Compound & Symmetry & Theory & max. dissolved or volatilized atom fraction (O and H not counted, pH 1, E = −0.7 to 0.7 V) [%] & V(O-containing solid products)/V(parent) at maximum ΔG_pbx over −0.7 to 0.7 V, pH 1 & Highest energy above the Pourbaix hull at pH 1 for potentials from −0.7 to 0.7 V [eV per atom] \\
\hline
HgSiO₂ & Fd3̄m & a Pourbaix diagram (r2SCAN, with tabulated energies of ions and oxides) & 100 & 0.0 & 0.50 \\
Bi₂B₄O₆Se₃ & P3̄ & a Pourbaix diagram (r2SCAN, with tabulated energies of ions and oxides) & 100 & 0.0 & 0.89 \\
Bi₂O₂Te (bismuth oxytelluride) & I4/mmm & a Pourbaix diagram (r2SCAN, with tabulated energies of ions and oxides) & 100 & 0.0 & 0.99 \\
CuNbO₃ & C2/m & a Pourbaix diagram (r2SCAN, with tabulated energies of ions and oxides) & 50 & 0.0 & 0.53 \\
stibnite-type bismuth sulfide & - & a Pourbaix diagram (r2SCAN+rVV10, with tabulated energies of ions and oxides) & 100 & 0.0 & 1.81 \\
Rb2Hg3Te4 & Ibam & a Pourbaix diagram (r2SCAN+rVV10, with tabulated energies of ions and oxides) & 100 & 0.0 & 0.69 \\